| formula | symmetry | method | remark | result | expt. |
|---|---|---|---|---|---|
| K3AsI | P63/mmc | r2SCAN+rVV10 | - | largest atomic moment 0.13 μB; magnetisation 0.00 T; size of the spin polarisation at Fermi level 0.0 %; lead of parallel spins over the best other order -14 meV per magnetic atom | - |
| CeRh6Si4 | P-6m2, No. 187 | r2SCAN | the magnetic order is undecided | largest atomic moment 0.30 μB; magnetisation 0.00 T; size of the spin polarisation at Fermi level 0.0 %; lead of parallel spins over the best other order -1 meV per magnetic atom | - |
| ZrVAs | I4/mmm | r2SCAN | - | largest atomic moment 1.15 μB; magnetisation 0.00 T; size of the spin polarisation at Fermi level 0.0 %; lead of parallel spins over the best other order -34 meV per magnetic atom | - |
| Ti2Se2S | P21/m | r2SCAN | - | largest atomic moment 0.61 μB; magnetisation 0.00 T; size of the spin polarisation at Fermi level 0.0 %; lead of parallel spins over the best other order -11 meV per magnetic atom | - |
| LiMnAs | P4/nmm | r2SCAN+rVV10 | - | largest atomic moment 4.01 μB; magnetisation 0.00 T; lead of parallel spins over the best other order -435.5 meV per magnetic atom | ordered moment 3.72 μB (tetragonal, antiferromagnetic, for Mn, 1.6 K, neutron powder diffraction) |
| CdCrS2 | I2_12_12_1, No. 24 | r2SCAN | - | largest atomic moment 3.36 μB; magnetisation 0.54 T; lead of parallel spins over the best other order 20 meV per magnetic atom | - |
| TiTa2Mo | Fm-3m | r2SCAN+rVV10 | - | largest atomic moment 0.70 μB; magnetisation 0.00 T; size of the spin polarisation at Fermi level 0.0 %; lead of parallel spins over the best other order -11.4 meV per magnetic atom | - |
| Ti2Mn3PtC | P4/mmm | r2SCAN | - | largest atomic moment 2.77 μB; magnetisation 0.74 T; size of the spin polarisation at Fermi level 35 %; lead of parallel spins over the best other order 27 meV per magnetic atom | - |
| TlMnTe2 | I-4m2 | r2SCAN | - | largest atomic moment 4.15 μB; magnetisation 0.36 T; size of the spin polarisation at Fermi level 99 %; lead of parallel spins over the best other order 28 meV per magnetic atom | - |
| Ba2IrO4 | I4/mmm, No. 139 | r2SCAN | the magnetic order is undecided | largest atomic moment 0.40 μB; magnetisation 0.09 T; size of the spin polarisation at Fermi level 33 %; lead of parallel spins over the best other order 0.0 meV per magnetic atom | ordered moment 0.34 μB (for Ir, muon spin rotation) |
| Cs2MnBr6 | Fm-3m, No. 225 | r2SCAN+U+rVV10 | - | largest atomic moment 3.57 μB; magnetisation 0.00 T; lead of parallel spins over the best other order -5 meV per magnetic atom | - |
| Li8Tc | R-3 | r2SCAN | - | largest atomic moment 2.49 μB; magnetisation 0.00 T; size of the spin polarisation at Fermi level 0.0 %; lead of parallel spins over the best other order -10 meV per magnetic atom | - |
| MgMnB4 | Cmmm, No. 65 | PBE | - | largest atomic moment 1.19 μB; magnetisation 0.00 T; size of the spin polarisation at Fermi level 0.0 %; lead of parallel spins over the best other order -35 meV per magnetic atom | - |
| LiIr3 | P6_3/mmc, No. 194 | r2SCAN | - | largest atomic moment 0.38 μB; magnetisation 0.26 T; size of the spin polarisation at Fermi level 31 %; lead of parallel spins over the best other order 4 meV per magnetic atom | - |
| Na2NiF5 | P4/m, No. 83 | r2SCAN+U | - | largest atomic moment 0.90 μB; magnetisation 0.00 T; lead of parallel spins over the best other order -92 meV per magnetic atom | - |
| PbNiO3 | R-3 | r2SCAN+U | - | largest atomic moment 1.70 μB; magnetisation 0.00 T; lead of parallel spins over the best other order -4 meV per magnetic atom | - |